Mg2Si (Fm-3m): calculated and measured properties

### C44
| source | value | notes |
|---|---|---|
| PBEsol | 45.88 GPa | calculated |
| MACE-MPA-0 (machine-learned potential) | 30.12 GPa | calculated |
| PBE | 45.13 GPa | calculated |
| HSE06 | 48.9 GPa | calculated |
| PBE0 | 49.7 GPa | calculated |
| r²SCAN+rVV10 | 50.9 GPa | calculated |
| r2SCAN | 50.41 GPa | calculated |
| PET-MAD-S 1.6 (machine-learned potential) | 48.23 GPa | calculated |
| WC | 45.65 GPa | calculated |
| SevenNet-0 (machine-learned potential) | 23.12 GPa | calculated |
| revPBE+D3 | 52 GPa | calculated |
| LDA | 47.97 GPa | calculated |
| PET-OMAD-S (machine-learned potential) | 40.43 GPa | calculated |
| MACE-MPA-0+D3(BJ) (machine-learned potential) | 34.12 GPa | calculated |
| experiment | 46.4 GPa | - |
| experiment | 46 GPa | - |

### Mean speed of sound
| source | value | notes |
|---|---|---|
| r2SCAN | 5.56 km/s | calculated |
| experiment | 5.35 km/s | resonant ultrasound |

### Hole mobility at 300 K
| source | value | notes |
|---|---|---|
| PBEsol on HSE06 bands + SOC | 157.6 cm²/(V s) | calculated |
| experiment | 70 cm²/(V s) | antifluorite, 298 K |
| experiment | 65 cm²/(V s) | 300 K, Hall mobility |